First-principles data

| Compound | Symmetry | Case | Method | Remark | Result | experiment |
|---|---|---|---|---|---|---|
| ordered Cd₀.₇₅Hg₀.₂₅Te | P3m1 | neutral v_Cd center (site 2 of 3), 32-atom host supercell | DFT-HSE06 | - | theoretical largest Eg near the Fermi energy 0.961 eV; theoretical HOMO-LUMO energy gap ΔEHL 0.000 eV | Cd0.75Hg0.25Te (alloy, F-43m): optical gap 1.03 eV (film, electrodeposited, annealed at 300 C, optical absorption) |
| zircon-type scandium vanadate | I4₁/amd | Zn_V center, 1 out of 6 | DD-r²SCANH | - | theoretical largest Eg near the Fermi energy 3.047 eV; theoretical HOMO-LUMO energy gap ΔEHL 0.000 eV; net spin magnetic moment per cell 1 μB; largest local magnetic moment (spin contribution) 0.209 μB | undoped ScVO4 (I41/amd): optical gap 3.49 eV (77 K, lowest band of the luminescence excitation spectrum) |
| Ruddlesden-Popper barium orthostannate | - | - | r²SCAN+rVV10 | - | theoretical largest Eg near the Fermi energy 3.508 eV; theoretical HOMO-LUMO energy gap ΔEHL 3.508 eV | - |
| thortveitite-type Ca2As2O7 | C2/m | Ge substituting for As, 1 in 6 | DD-RSH-CAM | doubtful | theoretical largest Eg near the Fermi energy 5.838 eV | - |
| matlockite-type yttrium oxychloride | - | - | DFT-PBEsol | - | theoretical largest Eg near the Fermi energy 4.858 eV; theoretical HOMO-LUMO energy gap ΔEHL 4.858 eV | - |
| barium gallium tantalum oxide (BaGaTaO₅) | C2/c | Pb_Ga center, 1 out of 4 | DFT-HSE06 | - | theoretical largest Eg near the Fermi energy 1.873 eV; theoretical HOMO-LUMO energy gap ΔEHL 1.051 eV; net spin magnetic moment per cell 1 μB; largest local magnetic moment (spin contribution) 0.180 μB | - |
| NaBS2 | R-3c | - | DFT-HSE06 | - | theoretical largest Eg near the Fermi energy 3.521 eV; theoretical HOMO-LUMO energy gap ΔEHL 3.521 eV | - |
| magnesium cadmium zinc oxide (Mg₂CdZnO₄) | P4̄m2 | - | DFT-HSE06 | - | theoretical largest Eg near the Fermi energy 2.929 eV; theoretical HOMO-LUMO energy gap ΔEHL 2.929 eV | - |
| chalcopyrite silver indium telluride | - | Al_In center, 25% Al substitution | mBJ | - | theoretical largest Eg near the Fermi energy 1.166 eV; theoretical HOMO-LUMO energy gap ΔEHL 1.166 eV | undoped AgInTe2 (I-42d): band gap 0.96 eV |
| magnesium cadmium zinc oxide (MgCdZn₂O₄) | R3m | Sn_Cd center, 1 out of 4 | DFT-PBEsol | - | theoretical largest Eg near the Fermi energy 0.429 eV; theoretical HOMO-LUMO energy gap ΔEHL 0.429 eV | - |
| strontium yttrium fluoride (SrY₂F₈) | C2 | Cl_F center (site 3 of 4), 1 out of 24 | DFT-HSE06 | - | theoretical largest Eg near the Fermi energy 8.137 eV; theoretical HOMO-LUMO energy gap ΔEHL 8.137 eV | - |
| rubidium barium tin selenide (Rb₂BaSn₂Se₄) | C2/m | P_Se center (6-fold site), 1 out of 12 | DFT-HSE06 | - | theoretical largest Eg near the Fermi energy 0.844 eV; theoretical HOMO-LUMO energy gap ΔEHL 0.000 eV | - |